Ba5CaMg3 intermetallic [P63/mcm] by r2SCAN meta-GGA → Vzz at the Ca nucleus -1.20 ×10²¹ V/m², asymmetry parameter η of the Ca EFG tensor 0.27, unsigned quadrupole coupling constant (QCC) of Ca 1.19 MHz, highest pure quadrupole resonance frequency of calcium 0.252 MHz, Vzz at the Mg nucleus -0.42 ×10²¹ V/m², asymmetry parameter η of the Mg EFG tensor 0.25
ScFeRhSi2 (scandium iron rhodium silicide) [I-4m2] by r2SCAN meta-GGA → formation energy per atom -0.76 eV atom⁻¹
BaCaPdAg intermetallic [R3m] by r2SCAN meta-GGA → formation energy per atom -0.40 eV atom⁻¹
BaNdReN4 (barium neodymium rhenium nitride) [P21/m] by r2SCAN meta-GGA → minimum rhenium–nitrogen bond distance d_min 1.79 Å, minimum neodymium–nitrogen bond distance d_min 2.44 Å, minimum barium–nitrogen bond distance d_min 2.77 Å
Tl2SiF6 [Fm-3m] by r2SCAN meta-GGA → Vzz at the Tl nucleus 0.00 ×10²¹ V/m², Vzz at the Si nucleus 0.00 ×10²¹ V/m², Vzz at the F nucleus 10.5 ×10²¹ V/m², asymmetry parameter η of the F EFG tensor 0.00
CsNa3PbO4 (cesium sodium lead oxide) [P-1] by r2SCAN meta-GGA → volume per atom 18.0 Å³/atom; vs measured: volume 18.12 Å³/atom (293 K, diffraction)
KScS4 (potassium scandium sulfide) [P4/nbm] by r2SCAN meta-GGA → energy above the hull (EAH) 51 meV/atom, cohesive energy per atom 4.09 eV atom⁻¹, ρ 2.75 g/cc
Li6AlSb3 [P21/m] by r2SCAN meta-GGA → formation energy per atom -0.58 eV atom⁻¹
Tl3UCl7 (thallium uranium chloride) [P1] by r2SCAN+U → magnetic moment 0.18 μB per atom
Mn2VO4 (manganese vanadium oxide) [Cm] by r2SCAN+U → average QTAIM atomic volume of Mn 9.4 Å3, average QTAIM atomic volume of V 8.7 Å3, average QTAIM atomic volume of O 12.8 Å3
pyrochlore Ca2Ru2O7 by r2SCAN meta-GGA → electron effective mass for density of states calculations 2.5 m₀, effective density of states in the conduction band at room temperature 1e+20 cm⁻³, separation between the lowest conduction band and the next one of the same spin 0.00 eV, hole effective mass mp* 3.1 m₀, valence band DOS mass 5.1 m₀, VB effective density of states at room temperature 2.9e+20 cm⁻³
Mn2Ga2Se5 (manganese gallium selenide) [P-3m1] by r2SCAN+rVV10 shifted to the HSE06 gap → refractive index perpendicular to the c axis at 589 nm 2.93, c-axis refractive index at 589 nm 3.38